First-principles data

At the PET-OMat-S (machine-learned potential) level, IrNi [P4/mmm] shows a heat of formation of 0.05 eV/atom.
According to GGA-PBEsol, ordered In0.25Ga0.75N [P3m1, trigonal] has a mean atomic volume of 12.3 Å³ per atom.
According to GGA-PBE, Ga2 In1 O6 Y1 [P-3m1, trigonal] (remark: doubtful: it includes the strain energy of another functional's geometry) has a heat of formation of -2.15 eV/atom.
At the GGA-PBE level, Cu1 Li1 S3 Zr1 [Cmcm, orthorhombic] shows a maximum distance from S to its first-shell neighbors of 2.321 Å.
At the LDA level, ordered Ta0.5Nb0.5C [Pmm2, orthorhombic] (remark: without LO-TO splitting) shows a top zone-centre optical mode of 592 cm-1.
At the SevenNet-0 (machine-learned potential) level, Mn1 O6 Rb1 V1 [Imma, orthorhombic] (+2.25% biaxial strain parallel to (100), zero out-of-plane strain) shows an E(ε) − E(0) of 7.799 meV atom⁻¹ and an avg. in-plane stress (+ = tension) of 3.881 GPa.
At the r2SCAN+rVV10 level, Ge2SeTe [Pmn21] (+3.38% shear strain between [001] and [010]) (remark: doubtful: two programs disagree under rev-vdW-DF2) shows a minimum first-shell coordination distance d_min of Se of 2.537 Å.
At the GGA-PBEsol level, Hf1 O6 Pb1 Sr1 Ti1 [I-4, tetragonal] shows a computed minimum direct band gap of 2.685 eV.
According to PET-MAD-S 1.6 (machine-learned potential), Mg1 O6 Pt1 Sr3 [R-3c, rhombohedral] (+0.8% uniaxial deformation along [1-100]) has a mean atomic volume of 13.6 Å³ per atom. In the lab, unstrained Mg1 O6 Pt1 Sr3 (R-3c) shows a volume of 13.56 Å³/atom (293 K, diffraction).
At the PBE+SOC level, Lu [P63/mmc] shows a computed Eg of 0.00 eV. Measurements on it find a band gap of 0 eV (a metal, no gap).
According to PBEsol+U, CdZn5S6 [P3m1] has a mh* (harmonic average over directions) of 0.593 m0.
At the GGA-PBEsol level, C15 HfNi2 [Fd-3m, cubic] shows a mean atomic volume of 13.3 Å³ per atom. As measured, it has a volume of 13.72 Å³/atom (diffraction).
At the r²SCAN level, Al1 Cu2 Ir1 [R3m, rhombohedral] (at 5 GPa) shows a lattice parameter along the a axis of 4.089 Å, a lattice constant c of 20.66 Å, a D_calc of 11.54 g/cm³, a mean nearest-neighbour distance of 2.447 Å, a minimum first-shell coordination distance d_min of Al of 2.430 Å and a maximum distance from Al to its first-shell neighbors of 2.908 Å.
According to MACE-MPA-0 (machine-learned potential), Ga4 Mn1 [Im-3m, cubic] (biaxially strained by +2.4% in the (001) plane) has a mean atomic volume of 18.4 Å³ per atom.
According to LDA, O6 Sc1 Y3 [Cmc21, orthorhombic] has a computed Eg of 3.72 eV.
According to GGA-PBE, TeO2 (tellurium(IV) oxide) [P43212, tetragonal] (biaxially strained by -1.6% in the (001) plane) has a lattice parameter along the a axis of 4.896 Å, a lattice constant c of 7.671 Å, a D_calc of 5.764 g/cm³, a mean nearest-neighbour distance of 1.915 Å, a minimum first-shell coordination distance d_min of O of 1.915 Å and a maximum distance from O to its first-shell neighbors of 1.915 Å. Experimentally, unstrained TeO2 (paratellurite, P41212) has a density of 5.99 g/cm³ (298 K). Experimentally, unstrained TeO2 (tetragonal, distorted rutile, P41212) has a = 4.805, c = 7.609 Å.